Simulation summary

r²SCAN gives LiGaGe-type LiZnSb an electron effective mass in the ab plane of 0.22 m_0 and a c-axis electron effective mass of 0.74 m_0.
r²SCAN gives CaCu5-type SrPt₅ a resistivity × MFP, worst axis of 15.4 ×10⁻¹⁶ Ω m².
HSE gives Na2IrH5 (Pnma) a calculated lowest direct bandgap of 4.18 eV, a calculated Eg (with SOC) of 3.74 eV and a calculated Eg^dir (with SOC) of 3.86 eV.
r2SCAN+rVV10 gives the barium indium selenide BaIn₂Se₄ (Cccm) a CBM effective mass of 0.36 m_0.
HSE gives CaZnOS (Cmc2₁) a calculated bandgap of 3.94 eV. Measurements on CaZnOS (P63mc) find a band gap of 4.27 eV (powder, diffuse reflectance).
r²SCAN gives the palladium gallium antimonide Pd₁₂Ga₃Sb (P4/mmm) an imaginary part of the interband dielectric function at 0.5 eV of 37, an imaginary part of the interband dielectric function at 0.75 eV of 35, an imaginary part of the interband dielectric function at 1 eV of 32, an imaginary part of the interband dielectric function at 1.25 eV of 44, an imaginary part of the interband dielectric function at 1.5 eV of 45 and an imaginary part of the interband dielectric function at 2 eV of 29.
r²SCAN predicts that Sc₂PtAu intermetallic (Fm3̄m) has an imaginary part of the interband dielectric function at 3 eV of 4.3 and an imaginary part of the interband dielectric function at 5 eV of 14.
r²SCAN gives the rubidium magnesium indium oxide RbMgInO₃ (Cmcm) a closest Mg–O contact distance of 1.94 Å, a closest In–O contact distance of 2.03 Å and a closest Rb–O contact distance of 2.85 Å.
r²SCAN predicts that the yttrium nickel iridium silicide YNiIr₂Si₂ (Imma) has a real part of the dielectric function at 633 nm of 1.1 and an imaginary relative permittivity (2nk) at 633 nm of 18.
r2SCAN+rVV10 gives C₄H₆N₃NaO₆ (P2₁/c) a calculated lowest direct bandgap of 4.19 eV.
r²SCAN gives V₂Co₃Ga intermetallic (Cmmm) a Vzz(V) of -2.62 ×10²¹ V/m², an asymmetry parameter η of the V EFG tensor of 0.56, a modulus of the vanadium nuclear quadrupole coupling e²Qq/h of 3.29 MHz, a V NQR frequency ν_NQR (highest line) of 0.683 MHz, a Vzz(Ga) of 5.57 ×10²¹ V/m² and an asymmetry parameter η of the Ga EFG tensor of 0.37.
r²SCAN predicts that CaScZn₂ intermetallic (P4/mmm) has a modulus of the scandium nuclear quadrupole coupling e²Qq/h of 4.28 MHz, a Sc NQR frequency ν_NQR (highest line) of 0.916 MHz, a Vzz(Zn) of 3.31 ×10²¹ V/m², an asymmetry parameter η of the Zn EFG tensor of 0.75, a modulus of the zinc nuclear quadrupole coupling e²Qq/h of 9.76 MHz and a Zn NQR frequency ν_NQR (highest line) of 2.69 MHz.
r2SCAN+rVV10 predicts that the cesium cerium bismuth sulfide Cs₃CeBi₂S₆ (C2/m) has a closest Bi–S contact distance of 2.85 Å, a closest Ce–S contact distance of 2.88 Å and a closest Cs–S contact distance of 3.46 Å.
r²SCAN predicts that CuInGa (P42/mmc) has a resistivity × MFP, worst axis of 9.34 ×10⁻¹⁶ Ω m².
r²SCAN gives K2Li4UO6 (P-3m1) an energy above the convex hull of 155 meV per atom, a cohesive energy of 4.66 eV per atom, a crystallographic density Dx of 4.14 g cm⁻³ and an energy of formation including the spin-orbit interaction of -2.331 eV per atom.
r²SCAN predicts that Zr2IrGa8 (P4/mmm) has a mean Bader effective charge QB of Zr of 1.34 e, a mean Bader effective charge QB of Ir of -1.46 e and a mean Bader effective charge QB of Ga of -0.15 e.
HSE gives the strontium protactinium sulfide SrPa₂S₆ (P3̄1m) a calculated lowest direct bandgap of 2.96 eV, a calculated Eg (with SOC) of 2.78 eV and a calculated Eg^dir (with SOC) of 2.78 eV.
r²SCAN gives the yttrium niobium oxide Y₁₁Nb₃O₂₄ (P1) an electron m* at 4° relative to [101̄] of 7.2 m_0 and an effective electron mass along a direction 4° from [010] of 14 m_0.
r²SCAN gives YPd₂Au₈ intermetallic (C2/m) a spectral reflectance R(λ) at 450 nm of 49 %, a spectral reflectance R(λ) at 550 nm of 55 %, a spectral reflectance R(λ) at 633 nm of 60 % and a spectral reflectance R(λ) at 650 nm of 60 %.
r2SCAN+rVV10 gives C₆H₁₀Cu₄I₄N₈S₂ (P1̄) a CBM effective mass of 13.00 m_0.
r2SCAN+rVV10 gives InSCl (P2₁/c) an In 5s orbital occupancy per atom of 0.9, an occupied In 5s band centre relative to the VBM of -5.50 eV, an In 5p orbital occupancy per atom of 1.5, a S 3p orbital occupancy per atom of 4.6, an occupied S 3p band centre relative to the VBM of -1.59 eV and a Cl 3p orbital occupancy per atom of 5.4.
r2SCAN+rVV10 predicts that BaSCl (Immm) has a b-axis hole mass mh,b of 1.6 m_0 and a hole effective mass along a of 1.8 m_0.
r2SCAN+rVV10 predicts that the cesium thallium plutonium selenide CsTlPuSe₃ (P2₁/m) has a closest Pu–Se contact distance of 2.71 Å, a closest Tl–Se contact distance of 2.98 Å and a closest Cs–Se contact distance of 3.50 Å.
r2SCAN shifted to the HSE06 gap gives Ca2BiVO6 (Cmc21) a direct absorption onset at α = 1 μm⁻¹ of 4.22 eV, a calculated energy difference ΔE (absorption onset minus band gap) of 0.01 eV, a direct absorption onset at α = 10 μm⁻¹ of 5.09 eV, a 589 nm absorption coefficient due to k-conserving transitions of 0.00 per μm and a photovoltaic efficiency limit of a 0.5 μm film from direct optical transitions of 0.0 %.